Computed values

Sn₃SiGe₅C₉ (P31m); DFT-LDA; cell volume per atom 12.5 A^3/atom
InBiPCl (R3m); SevenNet-l3i5+D3(BJ) (machine-learned potential); cell volume per atom 27.1 A^3/atom
BiSbS3 (P21/m); SevenNet-0+D3(BJ) (machine-learned potential); cell volume per atom 24.3 A^3/atom
MgPtTiO₄ (Imma); GGA-PBEsol; cell volume per atom 11.9 A^3/atom
InAlN2 (I-42d); MACE-MPA-0 (machine-learned potential); cell volume per atom 12.9 A^3/atom
NiGaS₂Br₂ (Pmm2); rVV10; cell volume per atom 22.0 A^3/atom
Ga₅AlP₆ (P1); GGA-PBEsol; cell volume per atom 20.1 A^3/atom
TiVO₄ (Cmmm); MACE-MPA-0 (machine-learned potential); cell volume per atom 10.6 A^3/atom
ordered GaAs₀.₅Sb₀.₅ (P3m1); SevenNet-l3i5 (machine-learned potential); cell volume per atom 26.7 A^3/atom
SnPbGe₂ (Pm); PET-MAD-S 1.6 (machine-learned potential); cell volume per atom 30.5 A^3/atom
LiPd₂BiO₄ (P4/nmm); GGA-PBE; cell volume per atom 13.5 A^3/atom; vs measured: volume 13.00 Å³/atom (diffraction)
Mg2Zn2SeTe3 (Pm); PET-OMAD-S (machine-learned potential); cell volume per atom 28.9 A^3/atom
iridarsenite (IrAs₂); SevenNet-0 (machine-learned potential); cell volume per atom 18.1 A^3/atom; vs measured: volume 17.34 Å³/atom (diffraction)
TiTaRu₄Al₂ (R3̄m); PET-OMAD-S (machine-learned potential); cell volume per atom 14.0 A^3/atom
ordered Ta₃.₅Nb₀.₅CN (Pm); r²SCAN; cell volume per atom 13.6 A^3/atom
ordered Li₄Si₀.₅Ge₀.₅O₄ (Amm2); DFT-LDA; cell volume per atom 9.0 A^3/atom